C6H2Cl2INO2 (Pnma): calculated and measured properties

### Volume
| source | value | notes |
|---|---|---|
| r²SCAN+rVV10 | 15.1 Å³/atom | calculated |
| measured | 15.52 Å³/atom | 90 K, diffraction |